DFT results

Sb4STe5 in C2/m, sheet, 1 layer by LDA => CBM depth below vacuum 4.6 eV
Ruddlesden-Popper Sr2TiO4, (100) surface plane, 9.7 Å thick film by PBEsol => CBM depth below vacuum 2.2 eV
tetragonal SnS in I4/m, No. 87, (100) surface plane, 11.1 Å thick film by LAK => CBM depth below vacuum 3.7 eV [experiment: SnS (orthorhombic (GeS-type, Pnma)): electron affinity 3.78 eV ((100) face, photoemission plus optical absorption)]
orthorhombic GeTe in P212121, No. 19, free-standing 2D crystal, 1L by HSE06 => CBM depth below vacuum 3.4 eV [experiment: GeTe (R3m): electron affinity 4.2 eV (2e+20 carriers per cm³, from Al-Al2O3-GeTe junction, tunnelling)]
Po in Pm-3m, (311) surface, 6.0 Å film by HSE06 (remark: doubtful) => CBM depth below vacuum 4.7 eV
monoclinic CuGaOS in P21/c, No. 14, (110) surface plane, 8.9 Å thick film by HSE06 => CBM depth below vacuum 3.7 eV
Nb2Sn3S7Se3 in Cm, sheet, 2 layers by LDA => CBM depth below vacuum 5.8 eV
rhombohedral Na2ZrCl6 in R-3, No. 148, free-standing 2D crystal, 2-layer-thick film by rVV10 => CBM depth below vacuum 4.5 eV
orthorhombic ordered Cs0.5Rb0.5PbBi in Imm2, No. 44, (010) surface plane, 10.5 Å thick film by r²SCAN => CBM depth below vacuum 3.0 eV
TaOI2, neutral V_Ta in a sheet, calculated in a cell of 32 atoms by HSE06 => CBM depth below vacuum 4.9 eV
trigonal GeI2 in P-3m1, No. 164, free-standing 2D crystal, 1L by TASK => CBM depth below vacuum 3.0 eV
cubic CsBH4 in F-43m, No. 216, (001) surface plane, 14.4 Å thick film by HLE16 => CBM depth below vacuum 1.0 eV
orthorhombic GdSeO3Cl in Pnma, No. 62, (010) surface plane, 7.0 Å thick film by r²SCAN => CBM depth below vacuum 3.2 eV
monoclinic CdBiS2Cl in C2/m, No. 12, (010) surface plane, 7.9 Å thick film by PBEsol => CBM depth below vacuum 4.2 eV
ordered Rb0.2K0.8F, (110)-cut slab, thickness ≈ 11 Å, indexed as {321} in the underlying cubic cell, Tl substituted for the outermost K by PBEsol => CBM depth below vacuum 1.4 eV
MgHg4SeTe4 in Imm2, (010) surface, 6.8 Å film by r²SCAN => CBM depth below vacuum 4.2 eV
tetragonal Zn2OS in I-42d, No. 122, (110) surface plane, 3.5 Å thick film by PBEsol => CBM depth below vacuum 3.6 eV
SrGaN in P4/nmm, (100) surface, 3.8 Å film by WC => CBM depth below vacuum 1.6 eV
Pt3PdSe8 in R-3m, sheet, 2 layers by r²SCAN+D3(BJ) => CBM depth below vacuum 5.1 eV
rhombohedral CoSnF6 in R-3, No. 148, (10-10) surface plane, 4.5 Å thick film by HSE12 => CBM depth below vacuum 5.9 eV
monoclinic Mg2Si3O8 in C2/m, No. 12, (110) surface plane, 14.2 Å thick film by optB88-vdW => CBM depth below vacuum 3.4 eV
monoclinic ordered WSe0.5Te1.5 in P2/m, No. 10, free-standing 2D crystal, 2-layer-thick film by TASK => CBM depth below vacuum 3.1 eV
tetragonal ordered Hf0.5Zr0.5SnS4 in I-4m2, No. 119, (100) surface plane, 12.5 Å thick film by HSE06 => CBM depth below vacuum 5.2 eV
tetragonal Al2SbBi in I-42d, No. 122, (110) surface plane, 4.4 Å thick film by sX-LDA => CBM depth below vacuum 3.7 eV
orthorhombic SrY2Te4 in Cmcm, No. 63, (010) surface plane, 14.2 Å thick film by EV93 => CBM depth below vacuum 4.7 eV
trigonal PbI2 in P3m1, No. 156, free-standing 2D crystal, 1L by HSE12 => CBM depth below vacuum 3.5 eV
trigonal MgHgBeS3 in P3m1, No. 156, (11-20) surface plane, 5.8 Å thick film by r²SCAN+rVV10 => CBM depth below vacuum 3.6 eV
tetragonal NaHgPS4 in I-4, No. 82, (100) surface plane, 6.3 Å thick film by PBEsol => CBM depth below vacuum 3.5 eV
IrAsTe, (010)-cut slab, approximately 12 Å thick, with Se on the outermost Te sites by HSE06 => CBM depth below vacuum 4.4 eV
orthorhombic ordered GeS0.5Se0.5 in Pmc21, No. 26, free-standing 2D crystal, 4-layer-thick film by LDA (remark: doubtful) => CBM depth below vacuum 3.8 eV
orthorhombic Sr2MgBi2 in Cmc21, No. 36, (100) surface plane, 4.9 Å thick film by r²SCAN => CBM depth below vacuum 3.2 eV
HfW2O8 in P-3m1, sheet, 3 layers by HISS => CBM depth below vacuum 4.9 eV